Crystal; Space group; System; Theory; Remark; Result; measured
LiLa₂AuO₂Se₂; No. 115; +2.4% biaxial strain in the (001) plane; LDA; -; calculated min. direct gap 1.204 eV; -
Ta₂NbRu₆Pt₃; No. 12; at 4 GPa; r²SCAN; -; density of states within about 0.4 eV of the Fermi energy 0.667 states/eV per atom; -
SrMgIn₂; No. 225; -; r²SCAN; -; "a-axis length 7.613 Å; mass per unit volume 5.141 g/cm3; ⟨dNN⟩ 3.297 Å"; -
La₄In₃Ga; No. 166; -; PET-OMAD-S (machine-learned potential); -; V/N 28 Å³/atom; -
AuLi2Zn; F-43m; -; LAK; -; enthalpy of formation -0.4 eV per atom; -
Sn6Si3Ge; R3m; +1% uniaxial strain along [11-20]; PBEsol; -; minimum optical phonon frequency ω_min at the Γ point (imaginary modes negative) 29.31 1/cm; -
Sn₃Ge₆Si; No. 160; -; PET-OMat-S (machine-learned potential); -; "Hill shear modulus 31.55 GPa; Hill Young's modulus EH 78.22 GPa; elastic stiffness constant C11 95.98 GPa; elastic stiffness constant C12 29.49 GPa; elastic stiffness constant C13 23.40 GPa; elastic stiffness constant C33 106.3 GPa"; -
distrontium germanide; No. 225; -; LDA; -; bulk modulus B0 32 GPa; -
YB2; Cmcm; -; N12; -; density of states within about 0.2 eV of the Fermi energy 0.444 states/eV per atom; -
SrCa₃Li₂; No. 99; on the lattice of SrCa3Zn2; HSE06; -; calculated energy gap 0.0 eV; -
ScGe; Cmcm; -0.8% biaxial strain in the (001) plane; r²SCAN; -; "density of states within about 0.2 eV of the Fermi energy 0.473 states/eV per atom; average Fermi velocity 4.758 10⁵ m/s; strain energy 1.537 meV atom⁻¹; average of the two in-plane principal stresses (tension taken as positive) -1.735 GPa"; -
Ti₃FeRh₂; No. 123; -; HSE06; -; V/N 14 Å³/atom; -
V₂Rh₃; No. 71; at 12 GPa; PBEsol; without LO-TO splitting; top zone-centre optical mode 280 1/cm; -
Ag3SO4F; P-43m; at 16 GPa; rMGGAC; -; calculated energy gap 1.3 eV; -
Ge₄AsP₃; No. 107; at 3 GPa; PBEsol; -; density of states within about 0.2 eV of the Fermi energy 0.211 states/eV per atom; -
Ti₈Pb₃Ge; No. 44; -; r²SCAN+SOC; doubtful: it includes the strain energy of another functional's geometry; formation energy referenced to the P63/mmc phases of Ti₂Ge and Ti₂Pb 14.09 meV atom⁻¹; -
rock-salt SrO; Fm-3m; at 8 GPa; PBEsol; -; V/N 16 Å³/atom; SrO (Fm-3m) at ambient pressure: volume 17.01 Å³/atom (diffraction)
zinc oxide; No. 160; +3% uniaxial strain along [0001]; PET-OMat-S (machine-learned potential); -; "strain energy 5.281 meV atom⁻¹; uniaxial stress (+ tensile, − compressive) 4.761 GPa"; -
lanthanum scandate; No. 11; -; PBEsol; -; calculated energy gap 3.8 eV; LaScO3 (Pnma): band gap 6.0 eV (onset of optical conductivity)
VRu2Zn; P4/mmm; at 8 GPa; r²SCAN+SOC; -; "density of states within about 0.2 eV of the Fermi energy 0.615 states/eV per atom; average Fermi velocity 3.736 10⁵ m/s"; -
ScIr₂Ga₂; No. 139; on the lattice of LaIr2Ga2; PBEsol; -; minimum optical phonon frequency ω_min at the Γ point (imaginary modes negative) -72.83 1/cm; -
MgScPt; No. 63; -4.5% biaxial strain in the (001) plane; PBEsol; -; minimum optical phonon frequency ω_min at the Γ point (imaginary modes negative) 43.62 1/cm; -
Al₄N₃P; No. 215; at 16 GPa; revPBE0; doubtful; calculated min. direct gap 1.299 eV; -
AgAlTe2; I-42d; -0.8% uniaxial strain along [110]; r²SCAN; -; εs 9; -
RbAu₂PSe₄; No. 23; at 1.5 GPa; HSE06; -; "a-axis length 6.406 Å; b-axis length 8.082 Å; c 8.673 Å; mass per unit volume 6.111 g/cm3; ⟨dNN⟩ 2.442 Å"; -
PdSnBi₂; No. 65; -; r²SCAN-L; -; V/N 28 Å³/atom; -
AgHg₂InSe₂S₂; No. 8; -; r²SCAN+SOC; -; calculated energy gap 0.0 eV; -
H₄SnNCl₃; No. 146; at 1.5 GPa; r²SCAN+D3(BJ); -; V/N 18 Å³/atom; -
monoclinic CaGe₂O₅; -; -; HSE06; -; minimum optical phonon frequency ω_min at the Γ point (imaginary modes negative) 86.30 1/cm; -
Hf2Pd; I4/mmm; -; MACE-MPA-0 (machine-learned potential); -; minimum optical phonon frequency ω_min at the Γ point (imaginary modes negative) 92.77 1/cm; -
K₂SnGeBr₆; No. 146; -; r²SCAN; -; bulk modulus B0 6 GPa; -
Ba₃Ag₂Cd₂As₄; No. 164; -; PBEsol; without LO-TO splitting; top zone-centre optical mode 171 1/cm; -